Simulation summary

Ra2Ac2O5 [Cmce, #64] was studied in HSE, where its volume per atom equals 19.2 Å³/atom. Ca2SiO4 [Imma, #74] was studied in r2SCAN+rVV10, where its volume per atom equals 12.4 Å³/atom. Experiment gives Ca2SiO4 (P21/c) a volume of 12.33 Å³/atom (diffraction). Pd4Zn [R-3m, #166] was studied in r²SCAN, where its volume per atom equals 14.7 Å³/atom. spinel CdSc2Se4 was studied in r²SCAN, where its volume per atom equals 25.6 Å³/atom. SrCdGe [Pnma, #62] was studied in r²SCAN, where its volume per atom equals 25.6 Å³/atom. Within r2SCAN+U, RaMo(PO4)2 [P-1] is found to have a volume per atom of 14.7 Å³/atom. Within r²SCAN, GdCuSb2 [P4/nmm, #129] is found to have a volume per atom of 23.1 Å³/atom. D019 Ti3Al was studied in r²SCAN, where its volume per atom equals 16.6 Å³/atom. When Ti3Al (P63/mmc) is measured, the volume is 16.72 Å³/atom (300 K, diffraction). Within r²SCAN, Bi2Ge2S5 [P-3m1, #164] is found to have a volume per atom of 24.0 Å³/atom. MgRu2O6 [P4_2/mnm, #136] was studied in r2SCAN+U, where its volume per atom equals 10.7 Å³/atom. Within r2SCAN+rVV10, KAg3TiSe4 [P-43m] is found to have a volume per atom of 28.4 Å³/atom. La6Ga11TaO28 [C2, #5] was studied in r2SCAN+rVV10, where its volume per atom equals 13.0 Å³/atom.